r2SCAN-L gives rutile-type FeF2 a lattice constant a of 4.650 Å and a lattice constant c of 3.362 Å. Measurements on it find a = 4.697, c = 3.309 Å (rutile).
vdW-DF3-opt2 gives Bi4GeTe7 (P-3m1) a lattice constant a of 4.384 Å and a lattice constant c of 23.960 Å. When it is measured, a = 4.348, c = 23.92 Å.
r2SCANh gives Pr3Ga3Ge2O10S3 (P-62c) a lattice constant a of 10.081 Å and a lattice constant c of 7.406 Å.
r2SCANh predicts that sylvanite AgAuTe4 has a lattice constant a of 9.001 Å, a lattice constant b of 4.648 Å, a lattice constant c of 10.195 Å and a cell angle β of 123.81 degrees. Experiment gives it b = 4.478 Å (X-ray structure refinement, on the paper's own axes).
optB88-vdW gives cubic perovskite BaTiO3 a lattice constant a of 4.006 Å. Measurements on it find a = 3.98 Å (E2_1 (perovskite type), listed as cubic, diffraction).
r2SCAN+D3 gives orthorhombic BaZn2As2 a lattice constant a of 9.944 Å, a lattice constant b of 4.219 Å and a lattice constant c of 10.816 Å. Measurements on it find a = 10.01, b = 4.246, c = 10.91 Å (diffraction, on the paper's own axes).
HSE06 gives KInS2 (C2/c) a lattice constant a of 11.124 Å, a lattice constant b of 11.125 Å, a lattice constant c of 15.113 Å and a cell angle β of 100.69 degrees.
GGA-PBEsol gives Ca5(BO3)3F (Cm) a lattice constant a of 8.095 Å, a lattice constant b of 15.995 Å, a lattice constant c of 3.517 Å and a cell angle β of 100.64 degrees. Experimentally, Ca5(BO3)3F (Cm) has a = 8.129, b = 16.051, c = 3.539 Å (diffraction structure determination, on the paper's own axes).
vdW-DF2 gives rock salt YS a lattice constant a of 5.659 Å. When it is measured, a = 5.466 Å (NaCl type).
PBE+D3 gives CsGdCdSe3 (Cmcm) a lattice constant a of 4.265 Å, a lattice constant b of 15.829 Å and a lattice constant c of 11.097 Å. In experiments on CsGdCdSe3 (Cmcm), a = 4.278, b = 15.832, c = 11.155 Å (153 K, diffraction, on the paper's own axes).
BEEF-vdW predicts that rock salt NaBr (Fm-3m) has a lattice constant a of 6.044 Å. In experiments on it, a = 5.936 Å (rocksalt).
LAK gives Li(H2SeO3)(HSeO3) (Pc) a lattice constant a of 5.472 Å, a lattice constant b of 7.943 Å, a lattice constant c of 7.239 Å and a cell angle β of 123.00 degrees.
BLYP predicts that LuFe2O4 (R-3m) has a lattice constant a of 3.452 Å and a lattice constant c of 25.799 Å. As measured, it has a = 3.44, c = 25.3 Å (rhombohedral layered, 300 K, hexagonal setting, diffraction).
vdW-DF3-opt2 predicts that Fe2As (P4/nmm) has a lattice constant a of 3.591 Å and a lattice constant c of 5.809 Å. Measurements on Fe2As (P4/nmm) find a = 3.627, c = 5.973 Å (Cu2Sb type).
AM05 predicts that Ni2Mo3O8 (P63mc) has a lattice constant a of 5.721 Å and a lattice constant c of 9.712 Å. Experiment gives it a = 5.747, c = 9.863 Å (15 K, neutron powder diffraction).
HSE06+D3 predicts that WB4 (P63/mmc) has a lattice constant a of 2.911 Å and a lattice constant c of 10.864 Å.